Simulation summary

1. Mg₂N₂Sr (P4mm, tetragonal): AM05 C33 140.2 GPa, C44 8.96 GPa, Voigt-Reuss-Hill Poisson ratio ν_VRH 0.315
2. trirutile-type magnesium tantalate, at a pressure of 12 GPa: GGA-PBEsol calculated lowest direct band-gap energy E_dir 3.146 eV [experimental value: MgTa2O6 (P42/mnm) at ambient pressure: band gap 4.28 eV (absorption edge in optical transmission)]
3. PPbSY (P4/mmm, tetragonal), (001) in-plane biaxial strain of -3%: MACE-MPA-0 (machine-learned potential) V/N 24 Å3/atom
4. RuNiGa2 (P4/mmm), +4.5% shear strain between [100] and [001]: GGA-PBEsol (remark: doubtful: it includes the strain energy of another functional's geometry) strain energy 8.242 meV/atom
5. Al₂AsGaSb₂ (Imm2, orthorhombic): LDA ΔHf -0.2 eV per atom
6. InN₂Sc (P3m1, trigonal): GW (G0W0@PBE) calculated lowest direct band-gap energy E_dir 2.212 eV
7. Ge₂Ni₄Pr (P4₂/mnm, tetragonal): GGA-PBE unit cell dimension a 7.436 Å, unit-cell edge length c 3.759 Å
8. GaInAsN (R3m): GGA-PBE DOS within ~0.2 eV of EF 0.299 states/eV per atom
9. Al₂Ge₂Ni₇ (P6̄m2, hexagonal), (0001) biaxial strain, ε∥ = -2.25%, ε⊥ = 0: MACE-MPA-0 (machine-learned potential) strain energy 17.91 meV/atom, half-trace of the in-plane stress tensor (compression negative) -10.84 GPa
10. BeO (P42/mnm): r²SCAN V/N 7 Å3/atom [experimental value: volume 6.97 Å³/atom (diffraction)]
11. MoSnTe₄ (P2/m, monoclinic): r²SCAN+rVV10 ΔHf -0.1 eV per atom
12. PtSSe, sheet, +0.8% biaxial strain in its plane: GGA-PBEsol (remark: doubtful) ionization potential (IP) 5.6 eV
13. FeLi₂MnO₄ (I4̄m2, tetragonal): GGA-PBE unit cell dimension a 4.075 Å, unit-cell edge length c 8.627 Å, crystallographic density Dx 4.373 g/cm^3, mean nearest-neighbour distance 2.004 Å
14. BaF₆Rb₂Zn (P4/mmm, tetragonal): GGA-PBEsol lowest ω_opt(Γ) (< 0 if imaginary) -181.0 cm-1, ⟨ε∞⟩ 2.221
15. Ga₄InN₃Sb₂ (Cm, monoclinic): GGA-PBEsol ΔHf -0.1 eV per atom
16. ZrSe₂ (zirconium diselenide), nanosheet: GGA-PBE electron affinity (EA) 5.2 eV